Calculated properties

| crystal | space group | functional | remark | result | measured |
|---|---|---|---|---|---|
| tetragonal O2 Pd1 Sr1 | P4/mmm | DFT (PBEsol) | - | crystal density 6.81 g/cm³; D(E_F) 0.62 per eV per atom | - |
| BaSmNi2O5 | P4/mmm | DFT (r2SCAN) | 4f moments left out | highest magnetic moment on any atom 1.18 μB; saturation magnetisation μ_0M_s 0.00 T; absolute DOS spin polarization at E_F 0.0 %; magnetic energy difference ΔE = E_other − E_FM (lowest-energy other order) -159 meV per magnetic atom | - |
| orthorhombic Ag1 Au1 Se4 W1 | I222 | r2SCAN+rVV10 | - | mean atomic volume 26.2 Å^3/atom | - |
| monoclinic B2 C2 O11 Ta2 | Cm | DFT (PBE) | - | electronic dielectric constant 2.74; frequency of the lowest Γ-point optical mode 32 1/cm; maximum phonon frequency ω_max at Γ (with NAC) 1734 1/cm; total hyperbolic bandwidth 798 1/cm; frequency of the softest polar mode 32 1/cm | - |
| perovskite NaCoF3 | - | r2SCAN+U | - | mean atomic volume 11.7 Å^3/atom | volume = 11.83 Å³/atom (293 K, diffraction) |
| orthorhombic Ba1 Nb2 O5 | Pmma | DFT (r2SCAN) | - | mean atomic volume 12.9 Å^3/atom | - |
| orthorhombic As1 Na1 Zn1 | Pca2_1 | DFT (r2SCAN) | - | electron effective mass m* 0.17 m0 | - |
| rhombohedral In1 Nb1 O3 | R-3 | DFT (r2SCAN) | - | electron effective mass m* 2.01 m0 | - |